Computed values

compound  symmetry  functional  remark  result  expt.
Li4MnGeO6  C2  r2SCAN+U  -  highest magnetic moment on any atom 2.62 Bohr magnetons; μ_0M 0.00 T; energy of the lowest non-ferromagnetic order relative to the ferromagnetic state -1 meV per magnetic atom  -
nickel rhodium oxide (NiRh3O6)  P2/m, #10  r2SCAN  -  highest magnetic moment on any atom 1.45 Bohr magnetons; μ_0M 0.16 T; modulus of the electron spin polarization P(E_F) 46 %; energy of the lowest non-ferromagnetic order relative to the ferromagnetic state 5 meV per magnetic atom  -
ZnNiAs2O7  P21/c, #14  r2SCAN+U  -  highest magnetic moment on any atom 1.69 Bohr magnetons; μ_0M 0.00 T; energy of the lowest non-ferromagnetic order relative to the ferromagnetic state -2 meV per magnetic atom  -
LuMn2 intermetallic  Cmcm, #63  r2SCAN  -  highest magnetic moment on any atom 3.57 Bohr magnetons; μ_0M 0.01 T; modulus of the electron spin polarization P(E_F) 28 %  -
hexavanadium tridecaoxide (V6O13)  Fmmm, #69  r2SCAN  the magnetic order is undecided  highest magnetic moment on any atom 0.77 Bohr magnetons; μ_0M 0.00 T; modulus of the electron spin polarization P(E_F) 0.00 %; energy of the lowest non-ferromagnetic order relative to the ferromagnetic state -1 meV per magnetic atom  -
barium gadolinium chloride (BaGdCl5)  C2/c, #15  r2SCAN+rVV10  the magnetic order is undecided  highest magnetic moment on any atom 6.96 Bohr magnetons; μ_0M 0.46 T; energy of the lowest non-ferromagnetic order relative to the ferromagnetic state 0.0 meV per magnetic atom  -
V3Si2O8  Pc  r2SCAN+U  -  highest magnetic moment on any atom 1.94 Bohr magnetons; μ_0M 0.00 T; energy of the lowest non-ferromagnetic order relative to the ferromagnetic state -93 meV per magnetic atom  -
Na3Ba2Si2  C2/m  r2SCAN  the magnetic order is undecided  highest magnetic moment on any atom 0.02 Bohr magnetons; μ_0M 0.01 T; modulus of the electron spin polarization P(E_F) 7 %  -
ludwigite-type Ni2FeO2(BO3)  -  r2SCAN+U  -  highest magnetic moment on any atom 3.96 Bohr magnetons; μ_0M 0.41 T; energy of the lowest non-ferromagnetic order relative to the ferromagnetic state -46 meV per magnetic atom  -
SrMnTeO6  P312, #149  r2SCAN+U  -  highest magnetic moment on any atom 2.62 Bohr magnetons; μ_0M 0.00 T; energy of the lowest non-ferromagnetic order relative to the ferromagnetic state -1 meV per magnetic atom  -
1T-chromium ditelluride  P-3m1, #164  r2SCAN+rVV10  the magnetic order is undecided  highest magnetic moment on any atom 2.96 Bohr magnetons; μ_0M 0.38 T; modulus of the electron spin polarization P(E_F) 29 %; energy of the lowest non-ferromagnetic order relative to the ferromagnetic state 2 meV per magnetic atom  saturation moment per atom = 0.7 μB (magnetisation)
TaMo2O6  P42/mnm  HSE06  -  highest magnetic moment on any atom 1.56 Bohr magnetons; μ_0M 0.00 T; energy of the lowest non-ferromagnetic order relative to the ferromagnetic state -56 meV per magnetic atom  -
yttrium cobalt iodide (Y2Co2I)  P63/mmc, #194  r2SCAN  the magnetic order is undecided  highest magnetic moment on any atom 1.68 Bohr magnetons; μ_0M 0.28 T; modulus of the electron spin polarization P(E_F) 20 %; energy of the lowest non-ferromagnetic order relative to the ferromagnetic state 4 meV per magnetic atom  -
ErCrO4  I41/amd  r2SCAN  4f moments left out  highest magnetic moment on any atom 0.81 Bohr magnetons; μ_0M 0.15 T; energy of the lowest non-ferromagnetic order relative to the ferromagnetic state 17 meV per magnetic atom  -
double perovskite La2ZnRhO6  -  r2SCAN  the magnetic order is undecided  highest magnetic moment on any atom 0.52 Bohr magnetons; μ_0M 0.09 T; energy of the lowest non-ferromagnetic order relative to the ferromagnetic state 1 meV per magnetic atom  -
Fe6IrSi  P4/mmm  r2SCAN  -  highest magnetic moment on any atom 2.82 Bohr magnetons; μ_0M 2.01 T; modulus of the electron spin polarization P(E_F) 46 %; energy of the lowest non-ferromagnetic order relative to the ferromagnetic state 59 meV per magnetic atom  -
silver platinum fluoride (AgPtF6)  P-1, #2  r2SCAN  -  highest magnetic moment on any atom 0.49 Bohr magnetons; μ_0M 0.11 T; energy of the lowest non-ferromagnetic order relative to the ferromagnetic state 2 meV per magnetic atom  -
iron cobalt germanide (FeCo3Ge)  Cmcm, #63  r2SCAN+rVV10  -  highest magnetic moment on any atom 3.00 Bohr magnetons; μ_0M 1.54 T; modulus of the electron spin polarization P(E_F) 37 %; energy of the lowest non-ferromagnetic order relative to the ferromagnetic state 112 meV per magnetic atom  -
barium manganese oxide (Ba2Mn2O5)  Ama2, #40  r2SCAN+U  -  highest magnetic moment on any atom 3.16 Bohr magnetons; μ_0M 0.00 T; energy of the lowest non-ferromagnetic order relative to the ferromagnetic state -86 meV per magnetic atom  -
TiCo4Ga3 intermetallic  I4/mmm, #139  r2SCAN  -  highest magnetic moment on any atom 0.96 Bohr magnetons; μ_0M 0.00 T; modulus of the electron spin polarization P(E_F) 0.00 %; energy of the lowest non-ferromagnetic order relative to the ferromagnetic state -40 meV per magnetic atom  -
lithium tantalum oxide (Li8TaO6)  P-1, #2  r2SCAN  -  highest magnetic moment on any atom 0.37 Bohr magnetons; μ_0M 0.00 T; energy of the lowest non-ferromagnetic order relative to the ferromagnetic state -8 meV per magnetic atom  -
RaCr2O6  Cmcm  r2SCAN+U  the magnetic order is undecided  highest magnetic moment on any atom 0.85 Bohr magnetons; μ_0M 0.17 T; energy of the lowest non-ferromagnetic order relative to the ferromagnetic state 0.0 meV per magnetic atom  -
Li4Mn2Ti3V3O16  P1, #1  r2SCAN+U  -  highest magnetic moment on any atom 4.14 Bohr magnetons; μ_0M 0.00 T; energy of the lowest non-ferromagnetic order relative to the ferromagnetic state -2 meV per magnetic atom  -
Fe13Ga3 intermetallic  Amm2, #38  r2SCAN  -  highest magnetic moment on any atom 2.79 Bohr magnetons; μ_0M 2.04 T; modulus of the electron spin polarization P(E_F) 42 %; energy of the lowest non-ferromagnetic order relative to the ferromagnetic state 115 meV per magnetic atom  -
copper chromium fluoride (CuCrF6)  R-3, #148  r2SCAN+U  -  highest magnetic moment on any atom 2.18 Bohr magnetons; μ_0M 0.13 T; energy of the lowest non-ferromagnetic order relative to the ferromagnetic state -181 meV per magnetic atom  -
FePd8 intermetallic  I4/mmm, #139  r2SCAN  -  highest magnetic moment on any atom 3.60 Bohr magnetons; μ_0M 0.56 T; modulus of the electron spin polarization P(E_F) 65 %; energy of the lowest non-ferromagnetic order relative to the ferromagnetic state 110 meV per magnetic atom  -
manganese hafnium iodide (MnHfI6)  P-31c, #163  r2SCAN+rVV10  -  highest magnetic moment on any atom 4.52 Bohr magnetons; μ_0M 0.00 T; energy of the lowest non-ferromagnetic order relative to the ferromagnetic state -1 meV per magnetic atom  -
CaCu3Pt4O12  Im-3  r2SCAN  -  highest magnetic moment on any atom 0.61 Bohr magnetons; μ_0M 0.00 T; energy of the lowest non-ferromagnetic order relative to the ferromagnetic state -8 meV per magnetic atom  -
iron nickel germanide (Fe4Ni15Ge)  P4/mmm, #123  r2SCAN  the magnetic order is undecided  highest magnetic moment on any atom 3.21 Bohr magnetons; μ_0M 1.19 T; modulus of the electron spin polarization P(E_F) 52 %; energy of the lowest non-ferromagnetic order relative to the ferromagnetic state 3 meV per magnetic atom  -
bismuth iridium oxide (Bi5Ir2O12)  C2/m, #12  r2SCAN  -  highest magnetic moment on any atom 0.25 Bohr magnetons; μ_0M 0.00 T; modulus of the electron spin polarization P(E_F) 0.00 %; energy of the lowest non-ferromagnetic order relative to the ferromagnetic state -6 meV per magnetic atom  -
uranium nickel germanide (UNiGe)  Pnma, #62  r2SCAN  -  highest magnetic moment on any atom 2.14 Bohr magnetons; μ_0M 0.00 T; modulus of the electron spin polarization P(E_F) 0.00 %; energy of the lowest non-ferromagnetic order relative to the ferromagnetic state -45 meV per magnetic atom  -
MnGa(BO3)2  P-1, #2  r2SCAN+U  -  highest magnetic moment on any atom 3.42 Bohr magnetons; μ_0M 0.00 T; energy of the lowest non-ferromagnetic order relative to the ferromagnetic state -2 meV per magnetic atom  -